CoNi3 (I4/mmm) by HISS → largest atomic spin magnetic moment 2.278 Bohr magnetons; vs experiment: CoNi3 (alloy, Fm-3m): ordered moment 1.9 μB (for Co, neutron diffuse scattering)
M-type GdTaO4 (C2/c), (010) surface, 11.0 Å film by PBEsol → largest atomic spin magnetic moment 6.867 Bohr magnetons
MoSCl3 (P-1) by rVV10 → largest atomic spin magnetic moment 0.734 Bohr magnetons
KIrF6 (R-3m, no. 166), (11-20) face, t_film = 3.8 Å by HSE06 → largest atomic spin magnetic moment 1.126 Bohr magnetons